Calculated properties

Ba2Zn2SiSn (space group P-6m2) by DFT-r2SCAN → lattice constant a 4.525 Å, unit cell dimension c 9.948 Å, calculated density 5.197 g/cc, mean nearest-neighbor separation 2.919 Å, closest atom–atom distance 2.613 Å
CuUAs2 (space group P4/nmm), Li-for-Cu substitution, 1 in every 8 substituted by DFT (LDA) (remark: doubtful: it includes the strain energy of another functional's geometry) → substitution energy -0.69 eV
GaNi2La2(010) surface (space group C2/c), 11.0 Å thick film by DFT-HSE06 → calculated Eg 0.00 eV
ZnNaKO2(110) surface (space group C2/c), 9.7 Å thick film by MACE-MPA-0 (machine-learned potential) → surface energy 0.47 J/m^2
YSeF (space group P21/m), P-for-Se substitution (site 1 of 4), 12.5% P-doped by DFT-HSE06 → calculated widest gap in the density of states around EF 1.937 eV, calculated HOMO-LUMO energy gap ΔEHL 0.000 eV
Pt2WGe3(110) surface (space group Pmc21), 10.1 Å thick film by r²SCAN+SOC → DOS near EF (about ±0.2 eV) 0.370 states/eV per atom
columbite-type SnO2, Au-for-Sn substitution, 12.5% Au-doped by DSH → calculated widest gap in the density of states around EF 3.003 eV, calculated HOMO-LUMO energy gap ΔEHL 3.003 eV, cell spin magnetic moment 1 μ_B, maximum spin magnetic moment on a single atom 0.397 μ_B; vs measured: SnO2 (Pbcn): band gap = 3.74 eV (film, optical transmission)
La2AsSb (space group P4/mmm), (110) surface, 18.9 Å film by DFT-r2SCAN → surface energy 0.54 J/m^2
Al2In3AsSb4 (space group C2), P-for-Sb substitution (site 3 of 4), 1 in every 12 substituted by EV93 → calculated widest gap in the density of states around EF 0.561 eV, calculated HOMO-LUMO energy gap ΔEHL 0.561 eV
ZrFe6Ge4(0001) surface (space group R-3m), 19.7 Å thick film by DFT-PBEsol (remark: not the ground state) → DOS near EF (about ±0.2 eV) 0.988 states/eV per atom, spin polarization P close to the Fermi level -27.52 %, maximum spin magnetic moment on a single atom 2.075 μ_B
YbFeGe (space group C2/m) by DFT-r2SCAN → net magnetization 0.87 μB per atom
GaInAl2TeSeS2 (space group Pm) by AM05 → average volume per atom 27.8 Å^3/atom
Pt5GaAs (space group P4/mmm), Sn substituting for As, 1 in 4 by DFT-HSE06 → DOS near EF (about ±0.4 eV) 0.198 states/eV per atom
GaCu7Si2(100) surface (space group I4/mmm), 4.0 Å thick film by DFT-HSE06 (remark: doubtful: it includes the strain energy of another functional's geometry) → surface energy 0.97 J/m^2
Ta2NbP3 (space group R32), (10-10) surface, 8.2 Å film by r²SCAN+SOC (remark: doubtful: the average over energy may be far from the value at the Fermi level itself, and can even change the other way) → DOS near EF (about ±0.2 eV) 0.439 states/eV per atom
Sc2SbTe (space group R3m) by HSEsol → calculated Eg 0.00 eV